DFT results

Nb2Ti6Si7Ge (Pmmm)
functional: PET-MAD-S 1.6 (machine-learned potential)
remark: without LO-TO splitting
ω_max(Γ): 400 cm^-1

In4Ga3AlN8 (P-4), under biaxial strain of +3% in the (001) plane
functional: HSE06@PBE
calculated energy band gap: 1.5 eV

AsNbS4 (P-6m2)
functional: optB88-vdW
DOS within ~0.2 eV of EF: 0.684 states/eV per atom

SnSi5C6 (Cm)
functional: GFN1-xTB (tight binding)
electron band mass: 0.44 m_e

Li7ZrO6 (R3)
functional: PBE
DOS within ~0.4 eV of EF: 0.396 states/eV per atom

YSbSe4 (Cmc21), under an applied pressure of 1.5 GPa
functional: PBE
length of lattice vector a: 5.021 angstrom
lattice parameter b: 18.21 angstrom
length of lattice vector c: 7.148 angstrom
theoretical density: 5.353 g cm⁻³
mean NN distance: 2.734 angstrom
average distance from the Sb site to its 6 nearest neighbors: 2.731 angstrom

fcc elemental silver
functional: PBE
average Fermi velocity: 14.24 10⁵ m/s
Hill shear modulus: 25.86 GPa
Hill-averaged Young's modulus: 71.57 GPa
C11: 116.0 GPa
C12: 95.72 GPa
C44: 47.40 GPa
expt.: shear modulus 28 GPa (fcc), Young's modulus 83 GPa (bulk reference value), C11 119 GPa (single crystal), C12 93.7 GPa (single crystal, 300 K, adiabatic), C44 44.8 GPa (single crystal, 293 K, ultrasonic)

rock-salt indium(III) nitride, under uniaxial strain of +1.5% in the [001] direction, other dimensions fixed
functional: MACE-MPA-0 (machine-learned potential)
strain energy Es: 2.302 meV atom⁻¹
uniaxial stress σ (positive in tension): 3.682 GPa

Cs2PdI2F4 (C2/m), uniaxial strain ∥ [010]: -0.5%
functional: PBE
remark: doubtful: the cell may not be fully relaxed
length of lattice vector a: 10.88 angstrom
length of lattice vector c: 8.844 angstrom
theoretical density: 4.051 g cm⁻³
mean NN distance: 2.412 angstrom
minimum distance from Pd to its nearest neighbors: 1.983 angstrom
first-shell Pd bond distance (max.): 1.983 angstrom

HgZn2PSb (P4mm)
functional: PET-OMat-S (machine-learned potential)
formation energy per atom: 0.1 eV/atom

Th2SbN2 (I4/mmm), under biaxial strain of -2% in the (001) plane
functional: PBEsol
remark: without LO-TO splitting
ω_max(Γ): 583 cm^-1

SrPd2As2 (I4/mmm)
functional: PBEsol
DOS within ~0.2 eV of EF: 0.381 states/eV per atom

ordered Ge0.75Si0.25 (C2/m), -3% biaxial strain in (001), no Poisson relaxation
functional: Tersoff (force field)
wavenumber of the lowest-lying optical phonon at the Brillouin zone centre (negative if imaginary): 112.5 cm^-1

cubic barium titanium oxide, under 4 GPa, starting from the orthorhombic Imma phase
functional: PBEsol
theoretical density: 6.322 g cm⁻³
mean NN distance: 2.134 angstrom
closest interatomic contact involving titanium: 1.971 angstrom
expt.: BaTiO3 (cubic, Pm-3m) at ambient pressure: density 6.02 g/cm³

Al3AsSb2 (P3m1)
functional: MACE-MPA-0 (machine-learned potential)
atomic volume: 28 Å3/atom

ordered Mg0.25Zn0.75S (Amm2)
functional: PBE0@PBE
calculated lowest direct band-gap energy E_dir: 4.046 eV
expt.: Mg0.25Zn0.75S (alloy, P63mc): band gap 3.95 eV (film, 300 K, optical transmission)

CaAl2ZrO6 (R32)
functional: HSE06@PBE
calculated energy band gap: 5.6 eV

NbAg (Pmma)
functional: r2SCAN
atomic volume: 17 Å3/atom

Ta (tantalum metal) (Fm-3m)
functional: LDA
DOS within ~0.2 eV of EF: 1.255 states/eV per atom
average Fermi velocity: 5.527 10⁵ m/s

Mo3ReS6Se2 (P3m1)
functional: LDA
net spin moment: 0.0 μB/atom

PbO (lead monoxide) (Fm-3m)
functional: SevenNet-0 (machine-learned potential)
formation energy per atom: -1.0 eV/atom
expt.: PbO (red, P4/nmm): formation enthalpy -218.99 kJ/mol (298 K)

Hf2ZrO6 (P-3m1)
functional: r2SCAN
hole effective mass mh* harmonically averaged over directions: 0.711 m_e

GeSSe, nanosheet
functional: r2SCAN
remark: doubtful
IP: 6.3 eV

HfGeO4 (I-4m2)
functional: rSCAN
hole effective mass mh* harmonically averaged over directions: 3.443 m_e

antiperovskite Ca3PbO
functional: PBEsol
formation energy per atom: -1.6 eV/atom

NbVZn6 (P4/mmm)
functional: PBE
length of lattice vector a: 3.884 angstrom
length of lattice vector c: 7.731 angstrom
theoretical density: 7.635 g cm⁻³
mean NN distance: 2.711 angstrom
minimum distance from V to its nearest neighbors: 2.699 angstrom
first-shell V bond distance (max.): 2.746 angstrom

Ge3Sn (P-4m2), -1.2% uniaxial strain along [110]
functional: PBE
calculated energy band gap: 0.0 eV

ordered GaSe0.5S0.5, nanosheet
functional: PBE
remark: doubtful
hole effective mass mh* harmonically averaged over directions: 2.399 m_e

PdAuAg6 (P4/mmm), under biaxial strain of -0.8% in the (001) plane
functional: r2SCAN
out-of-plane strain normal to (001): 1.186 %

IrGe (Pnma), under biaxial strain of -0.5% in the (001) plane
functional: TPSS
atomic volume: 16 Å3/atom
expt.: unstrained IrGe (Pnma): volume 15.37 Å³/atom (diffraction)

MoRuPt4Si6 (Pm), under +3.38% shear between [010] and [001]
functional: PBE
DOS within ~0.4 eV of EF: 0.289 states/eV per atom

Ba2ZrTiO6 (Fm-3m)
functional: LDA
remark: without LO-TO splitting
ω_max(Γ): 793 cm^-1